Sb on the Te site (Sb(Te)) in tetragonal Zn3SeTe2 (space group I-4m2) (1 of 10 replaced) was studied in DFT-PBEsol, where its lattice constant a equals 4.185 Å, its lattice constant c equals 17.78 Å, its mean distance from the doped site to its 4 nearest neighbours equals 2.558 Å and its change in volume per atom equals -0.102 %.

Within rVV10, Sn on the Sb site (Sn(Sb)) (site 1 of 2) in trigonal PbSb4Te7 (space group P-3m1) (with 8.33% tin) is found to have a lattice constant a of 4.425 Å, a lattice constant c of 24.27 Å, a mean distance from the doped site to its 6 nearest neighbours of 3.190 Å and a change in volume per atom of -0.173 %.

Within PBE+D3(BJ), In on the Mo site (In(Mo)) in hexagonal WMoS4 (space group P-6m2) (-3% (0001) epitaxial strain, dopant fraction 1/4) is found to have a lattice constant a of 3.056 Å, a lattice constant c of 12.30 Å, a mean distance from the doped site to its 6 nearest neighbours of 2.536 Å and a change in volume per atom of 0.657 %.

Al on the B site (Al(B)) in hexagonal LuOs3B2 (space group P6/mmm) (1 of 12 replaced) was studied in DFT-r2SCAN, where its lattice constant a equals 5.491 Å, its lattice constant c equals 3.098 Å, its mean distance from the doped site to its 6 nearest neighbours equals 2.443 Å and its change in volume per atom equals 2.428 %.

orthorhombic TiO2 (space group Pnma) was studied in DFT-PBE, where its lattice constant a equals 5.979 Å, its lattice constant b equals 3.770 Å, its lattice constant c equals 9.045 Å, its density equals 2.602 g/cm³, its mean distance to the nearest neighbour equals 1.840 Å and its shortest distance between two atoms equals 1.784 Å. Experimentally, TiO2 (phase not stated) has a density of 4 g/cm³.

Within DFT-PBE, Sr substituting for Ba in BaHfCCl (space group R3m) (14.3% Sr) is found to have a lattice constant a of 3.573 Å, a lattice constant c of 22.55 Å, a mean distance from the doped site to its 3 nearest neighbours of 2.772 Å and a change in volume per atom of -0.784 %.

trigonal LuF3 (space group P-3c1) was studied in DFT-PBE, where its lattice constant a equals 6.678 Å and its lattice constant c equals 6.847 Å.

rhombohedral Bi2Te3 (space group R-3m) was studied in PBE+D3(BJ), where its lattice constant a equals 4.387 Å, its lattice constant c equals 30.26 Å, its density equals 7.908 g/cm³, its mean distance to the nearest neighbour equals 3.104 Å and its mean spacing of the layers equals 10.09 Å. Experimentally, Bi2Te3 (R-3m) has a = 4.383, c = 30.487 Å (tellurobismuthite, hexagonal axes) and a density of 7.815 g/cm³ (tellurobismuthite).

Ta on the Zr site (Ta(Zr)) (site 1 of 3) in rhombohedral Zr5Al2C3 (space group R-3m) (with 20% tantalum) was studied in DFT-PBEsol, where its lattice constant a equals 3.266 Å, its lattice constant c equals 50.77 Å, its mean distance from the doped site to its 6 nearest neighbours equals 2.267 Å and its change in volume per atom equals -3.368 %.

A two-dimensional (2D) nanosheet of InAlSSe was studied in DFT-r2SCAN, where its lattice constant a equals 3.811 Å, its mean distance to the nearest neighbour equals 2.489 Å, its height between the outermost atoms equals 5.003 Å and its mean distance from Al to its 4 nearest neighbours equals 2.519 Å.

trigonal NbWS4 (space group P-3m1) was studied in PBE+D3(BJ), where its lattice constant a equals 3.224 Å and its lattice constant c equals 23.99 Å.

A two-dimensional (2D) nanosheet of BiSbTe3 was studied in DFT-PBE, where its lattice constant a equals 4.368 Å, its lattice constant b equals 7.584 Å and its height between the outermost atoms equals 7.530 Å.

Within DFT-r2SCAN, Se on the P site (Se(P)) (site 1 of 2) in monoclinic Cd2Sn2AsP3 (space group C2) (with 8.33% selenium) is found to have a lattice constant a of 13.21 Å, a lattice constant b of 6.012 Å, a lattice constant c of 6.004 Å, a mean distance from the doped site to its 4 nearest neighbours of 2.726 Å and a change in volume per atom of 1.635 %.

Within DFT-PBEsol, orthorhombic-I HfO2 (space group Pbca) is found to have a lattice constant a of 5.135 Å, a lattice constant b of 5.249 Å, a lattice constant c of 10.07 Å, a density of 10.30 g/cm³, a mean distance to the nearest neighbour of 2.082 Å and a mean distance from Hf to its 7 nearest neighbours of 2.130 Å. In experiments on it, a = 5.06, b = 10.017, c = 5.228 Å (diffraction, on the paper's own axes). In experiments on HfO2 (phase not stated), the density is 10.108 g/cm³ (X-ray diffraction).

Al2Ga2PAs3 (space group Amm2) was studied in DFT-PBEsol, where its lattice constant a equals 3.973 Å, its lattice constant b equals 7.945 Å, its lattice constant c equals 11.23 Å, its density equals 4.209 g/cm³, its mean distance to the nearest neighbour equals 2.412 Å and its mean distance from Ga to its 4 nearest neighbours equals 2.432 Å.

Within rev-vdW-DF2, Ca on the Sc site (Ca(Sc)) in trigonal Sc2Ge2Te5 (space group P-3m1) (1 of 8 replaced) is found to have a lattice constant a of 4.181 Å, a lattice constant c of 17.11 Å, a mean distance from the doped site to its 6 nearest neighbours of 3.092 Å and a change in volume per atom of 0.853 %.

Within DFT-PBEsol, Si on the P site (Si(P)) in B1 ScP (1 of 16 replaced) is found to have a lattice constant a of 5.262 Å, a mean distance from the doped site to its 6 nearest neighbours of 2.672 Å and a change in volume per atom of 0.504 %.

Within DFT-PBEsol, Ca on the La site (Ca(La)) in cubic Laves phase LaIr2 (1 of 8 replaced) is found to have a lattice constant a of 7.626 Å, a mean distance from the doped site to its 16 nearest neighbours of 3.178 Å and a change in volume per atom of -0.557 %.

CdI2-type HfSe2 was studied in PBE+D3(BJ), where its lattice constant a equals 3.716 Å, its lattice constant c equals 6.066 Å, its density equals 7.702 g/cm³, its mean distance to the nearest neighbour equals 2.669 Å and its mean spacing of the layers equals 6.066 Å. In the lab, it shows a = 3.76 Å (1T, single crystal, 20 K, electron diffraction in EELS spectrometer) and a density of 7.46 g/cm³.

Within DFT-PBE, rhombohedral PdFe (space group R-3m) is found to have a lattice constant a of 2.720 Å and a lattice constant c of 13.04 Å.

Within DFT-r2SCAN, G-phase MnAl12 is found to have a lattice constant a of 7.408 Å. Experiment gives it a = 7.5 Å (1/0 cubic approximant).

Zr6FeTe2 (space group P-62m) was studied in DFT-r2SCAN, where its lattice constant a equals 7.811 Å, its lattice constant c equals 3.605 Å, its density equals 7.483 g/cm³, its mean distance to the nearest neighbour equals 2.808 Å and its mean distance from Te to its 9 nearest neighbours equals 3.003 Å. In experiments on Zr6FeTe2 (P-62m), a = 7.752, c = 3.626 Å (single crystal, single-crystal diffraction).

N substituting for O (next to 1 Mo) in WMoO6 (space group P4mm) (1 in 24) was studied in DFT-PBEsol, where its lattice constant a equals 5.320 Å, its lattice constant c equals 3.955 Å, its mean distance from the doped site to its nearest neighbour equals 1.711 Å and its change in volume per atom equals 0.362 %.

monoclinic Ge3Si3N8 (space group Pm) was studied in DFT-PBEsol, where its lattice constant a equals 7.855 Å, its lattice constant b equals 3.006 Å and its lattice constant c equals 7.858 Å.

Within rev-vdW-DF2, Bi on the Te site (Bi(Te)) (site 3 of 3) in trigonal W2SeTe3 (space group P3m1) (1 of 12 replaced) is found to have a lattice constant a of 3.469 Å, a lattice constant c of 13.92 Å, a mean distance from the doped site to its 3 nearest neighbours of 2.875 Å and a change in volume per atom of 0.110 %.

tetragonal In4As3P (space group P-42m) (biaxially strained by +1.6% in the (001) plane) was studied in DFT-PBE, where its lattice constant a equals 6.231 Å and its lattice constant c equals 6.023 Å.

Within DFT-PBEsol, O substituting for F in Na3PaF8 (space group I4/mmm) (12.5% O) is found to have a lattice constant a of 5.453 Å, a lattice constant c of 11.11 Å, a mean distance from the doped site to its 7 nearest neighbours of 2.448 Å and a change in volume per atom of 2.156 %.

N on the C site (N(C)) in 3C-SiC (space group F-43m) (with 6.25% nitrogen) was studied in DFT-PBE, where its lattice constant a equals 4.366 Å, its mean distance from the doped site to its 4 nearest neighbours equals 1.918 Å and its change in volume per atom equals -0.824 %.

Ge on the As site (Ge(As)) in cubic Na3AsS4 (space group I-43m) (1 of 4 replaced) was studied in DFT-PBEsol, where its lattice constant a equals 6.976 Å, its mean distance from the doped site to its 4 nearest neighbours equals 2.226 Å and its change in volume per atom equals -0.778 %.

Sb on the Ta site (Sb(Ta)) in trigonal TaSi2C3 (space group P3m1) (1 of 4 replaced) was studied in DFT-PBEsol, where its lattice constant a equals 3.165 Å, its lattice constant c equals 8.094 Å, its mean distance from the doped site to its 4 nearest neighbours equals 2.147 Å and its change in volume per atom equals 1.105 %.

ZnTe (space group I-4m2) (under +1.5% of biaxial strain in the (001) plane) was studied in DFT-PBEsol, where its lattice constant a equals 4.356 Å and its lattice constant c equals 5.965 Å.

Within DFT-PBE, Sb2STe2 (space group C2/m) is found to have a lattice constant a of 21.46 Å, a lattice constant b of 4.199 Å, a lattice constant c of 7.226 Å, a density of 5.436 g/cm³, a mean distance to the nearest neighbour of 2.838 Å and a β of the conventional cell of 95.15 °.